Computed values

Q: What does r²SCAN+rVV10 give for Rb₂BiNpS₄ (P2/m, #10)?
A: The density of states effective mass for electrons is 0.74 m₀, the effective density of states at the conduction band edge at 300 K is 1.6e+19 per cm³, the energy offset of the next same-spin conduction band is 0.07 eV, the m_h* is 12 m₀, the hole density-of-states effective mass is 9.5 m₀ and the effective valence band density of states (300 K) is 7.4e+20 per cm³.

Task: estimate the DFT-r2SCAN result for Au4Be3 (I4/mmm).
Answer: minimum Au–Be interatomic distance 2.41 Å

Q: What does DFT-r2SCAN give for ordered Hf₀.₅Ti₀.₅Zn₃ (P4/mmm, #123)?
A: The density of states at the Fermi level with spin-orbit coupling is 0.58 per eV per atom and the cohesive energy with SOC is 2.65 eV per atom.

Task: estimate the DFT-r2SCAN result for V3Rh5 (Cmmm).
Answer: minimum V–Rh interatomic distance 2.57 Å

Task: estimate the r²SCAN+rVV10 shifted to the HSE06 gap result for BaAlSbS₄ (P2₁/m, #11).
Answer: photon energy at which the direct absorption coefficient reaches 1 μm⁻¹ 3.16 eV, calculated absorption onset relative to the band gap 0.08 eV, photon energy at which the direct absorption coefficient reaches 10 μm⁻¹ 3.47 eV, direct absorption coefficient at 589 nm 0.00 per μm and ideal solar cell efficiency for a 0.5 μm thick absorber with direct absorption only 2.9 %

Task: estimate the r²SCAN+U result for CoTeO₃ (Pnma, #62).
Answer: electron effective mass along a 10 m₀, electron effective mass along b 14 m₀ and electron effective mass along the c axis 15 m₀

Q: What does DFT-r2SCAN give for Sc₆HfZr₅ (C2/m, #12)?
A: The mean Bader charge on scandium atoms is 0.96 e, the mean Bader charge on hafnium atoms is -1.55 e and the mean Bader charge on zirconium atoms is -0.85 e.

Experiment gives AuGa (Pnma) a volume of 17.14 Å³/atom (diffraction).
Task: estimate the DFT-r2SCAN result for AuGa (Cmcm).
Answer: volume per atom 18.6 Å3/atom

Task: estimate the DFT-r2SCAN result for Hf₂ZnIn (I4/mmm, #139).
Answer: g(E_F) 0.69 per eV per atom

Q: What does DFT-r2SCAN give for Ca₂Ag₇In₁₂ (P6̄, #174)?
A: The plasma energy ħω_p is 4.01 eV, the root-mean-square Fermi velocity is 6.23 ×10⁵ m/s, the interconnect figure of merit ρλ is 20.6 ×10⁻¹⁶ Ω m², the minimum plasma energy ħω_p is 3.41 eV, the largest intraband plasma frequency is 4.99 eV and the electrical resistivity times electron mean free path (ρ·λ) for transport along the best axis is 14.0 ×10⁻¹⁶ Ω m².

Q: What does DFT-r2SCAN give for CaY₂Pd₄Ga₂ (C2/m, #12)?
A: The absorptive part of the interband relative permittivity at 3 eV is 6.8 and the absorptive part of the interband relative permittivity at 5 eV is 7.0.

Q: What does r²SCAN+U give for Na₂NiMnO₄ (P2/m, #10)?
A: The Ni 3d orbital occupancy per atom is 8.2, the band center ε_3d − E_VBM of occupied Ni states is -2.95 eV, the Mn 3d orbital occupancy per atom is 4.8, the band center ε_3d − E_VBM of occupied Mn states is -4.90 eV, the O 2p orbital occupancy per atom is 5.1 and the band center ε_2p − E_VBM of occupied O states is -3.59 eV.